Q: What does HSE give for Al3B3Sb4As2 in No. 156 (-2.4% (0001) biaxial strain)?
A: The calculated band gap is 0.00 eV.

Q: What does GGA-PBEsol give for Ni3PdPt4Bi8 in No. 164?
A: The volume is 21.2 Å^3/atom.

Task: estimate the SCAN+rVV10 result for wurtzite InAs (-0.8% (10-10) biaxial strain).
Answer: strain energy per atom 2.095 meV atom⁻¹ and direction-averaged in-plane stress σip (positive for tension) -0.880 GPa

Q: What does r²SCAN+D3(BJ) give for InGa5AsSb5 in No. 156 (ε = +2.4% along [0001], all other strain components zero) (remark: doubtful: the gap is so narrow that the bands may be crossed or inverted)?
A: The calculated band gap is 0.03 eV.

Task: estimate the r²SCAN+D3(BJ) result for Nb2Re2S5Te3 in P3m1 (+1% biaxial strain in the (0001) plane).
Answer: near-Fermi-level density of states (DOS, window half-width ≈ 0.4 eV) 0.734 states/eV per atom, strain energy per atom 1.784 meV atom⁻¹ and direction-averaged in-plane stress σip (positive for tension) 1.259 GPa

Task: estimate the GGA-PBEsol result for Ag2GeS2Te in Imm2 (+4.5% shear strain between [001] and [100]).
Answer: strain energy per atom 2.923 meV atom⁻¹ and τ 0.859 GPa

Task: estimate the r²SCAN result for FeNi2B in Pnma (+1% biaxial strain in the (001) plane).
Answer: near-Fermi-level density of states (DOS, window half-width ≈ 0.4 eV) 0.588 states/eV per atom, spin polarisation near the Fermi level -42.28 % and maximum spin magnetic moment on a single atom 2.790 μ_B

Q: What does HSE give for B2 TiRu in Pm-3m (-0.5% uniaxial strain along [111])?
A: The calculated band gap is 0.00 eV.
In experiments on unstrained TiRu (B2, Pm-3m), the band gap is 0 eV (a metal, no gap).

Task: estimate the r²SCAN+D3(BJ) result for SO3 in P21/c.
Answer: unit-cell parameter a 6.034 Å, length of lattice vector b 4.036 Å, cell length c 8.819 Å, calculated density 2.631 g/cc, average nearest-neighbor distance 1.458 Å and interaxial angle β in the conventional cell 109.8 deg
Experiment gives SO3 (P21/c) a = 6.2, b = 4.06, c = 9.31 Å (X-ray diffraction, on the paper's own axes) and a density of 2.42 g/cm³ (asbestos-like form).

Task: estimate the HSE result for Rb2UBr6 in Fm-3m (+4.5% biaxial strain in the (001) plane, other dimensions held).
Answer: magnetic moment per atom 0.22 Bohr magnetons per atom

Q: What does MACE-MPA-0 (machine-learned potential) give for Ca2Sc3Se6 in No. 12 (remark: without LO-TO splitting)?
A: The maximum zone-center phonon frequency (no LO-TO splitting) is 237 1/cm.

Task: estimate the rVV10 result for C2H16Ga9N in No. 4.
Answer: calculated lowest direct band-gap energy E_dir 1.856 eV

Q: What does DD-r²SCANH give for thiourea (CH4N2S) phase VI (under an applied pressure of 4 GPa)?
A: The calculated lowest direct band-gap energy E_dir is 5.370 eV.

Q: What does HSEsol give for NbCoSi in No. 216?
A: The calculated lowest direct band-gap energy E_dir is 1.894 eV.

Q: What does r²SCAN give for Na4Y2ScInS8 in No. 12 (+2% (100) biaxial strain)?
A: The median ħω of optical transitions is 6.140 eV, the strain energy per atom is 5.506 meV atom⁻¹ and the direction-averaged in-plane stress σip (positive for tension) is 2.009 GPa.

Q: What does r²SCAN give for foordite SnNb2O6 (+4.5% (001) biaxial strain) (remark: doubtful)?
A: The strain energy per atom is 33.15 meV atom⁻¹.